First-principles data

DFT-HSE06 predicts that BiInSe3 (001) (Pnma, #62) (slab thickness = 13.5 Å) has a calculated band gap of 1.99 eV. When BiInSe3 (alloy, R-3m) is measured, the band gap is 0.85 eV (film, optical).

DFT-HSE06 gives Ba3CuIn (110) (C2/m, #12) (slab thickness = 8.4 Å) a calculated band gap of 0.00 eV.

HISS gives Sr2VInAl2S8 (P-42m, #111) a calculated band gap of 3.54 eV.

HSE12 predicts that the (11-20) surface of NiNbP2 (P63/mmc) (8.4 Å film) has a calculated band gap of 0.00 eV.

DFT-HSE06 gives Sr2Pd2Ga (C2/c, #15) a calculated band gap of 0.00 eV.

PBEsol+DMFT predicts that Ni4Al (Imma, #74) has a calculated band gap of 0.00 eV.

DFT-PBEsol gives a (10-10) film of MgZn2O3 (about 10 Å thick ({211} on the underlying cubic axes)) a calculated band gap of 0.00 eV.

DFT-PBEsol predicts that Pd3Tl2Se2 (R-3m, #166) has a calculated band gap of 0.00 eV.

HISS predicts that the (110) surface of Pd2AuBi (Fm-3m) (7.0 Å film) has a calculated band gap of 0.00 eV.

DFT-HSE06 predicts that InAl5As6 (C2, #5) has a calculated band gap of 2.12 eV.

DFT-r2SCAN predicts that VCu2 (Immm, #71) has a calculated band gap of 0.00 eV.

rSCAN predicts that Pb5SSe4 (I4/m) has a calculated band gap of 0.65 eV.

mBJ gives BaAl2S2Se2 (Cccm, #66) a calculated band gap of 4.39 eV.

HSE12 gives Ta4GaB (110) (P4/mcc, #124) (slab thickness = 8.5 Å) a calculated band gap of 0.00 eV.

vdW-DF gives the (110) surface of IrCo2Ga (F-43m) (4.1 Å film) a calculated band gap of 0.00 eV.

DFT-HSE06 gives ordered ZnS0.75Te0.25 (I-42m, #121) a calculated band gap of 2.65 eV.